formula	symmetry	case	experiment	functional	remark	result
ordered Ge0.5Si0.5O2	P21, monoclinic	uniaxial [100] strain of +1.5%	-	SevenNet-l3i5 (machine-learned potential)	-	V/N 16 Å3/atom
4H-SiC	-	-	density = 3.22 g/cm³ (4H, 298 K, from lattice parameters), a = 3.073, c = 10.05 Å (4H)	PBEsol	-	theoretical density 3.204 g/cm3; nearest-neighbor distance averaged over all atoms 1.888 angstrom; lattice constant a 3.083 angstrom; unit-cell parameter c 10.09 angstrom; minimum distance from Si to any other atom 1.887 angstrom
Ni6TaGeSi	P-6	-	-	PW91	-	V/N 12 Å3/atom
wurtzite InN	P63mc	-	C12 = 104 GPa (wurtzite, 300 K); InN (P63mc): C11 = 225 GPa (film, grazing-incidence inelastic x-ray scattering), C13 = 108 GPa (film, grazing-incidence inelastic x-ray scattering), C33 = 265 GPa (film, grazing-incidence inelastic x-ray scattering)	PBEsol	doubtful	Voigt–Reuss–Hill shear modulus 52.76 GPa; Hill-averaged Young's modulus 140.0 GPa; elastic tensor component C11 212.6 GPa; elastic tensor component C12 108.0 GPa; elastic tensor component C13 88.41 GPa; elastic tensor component C33 221.0 GPa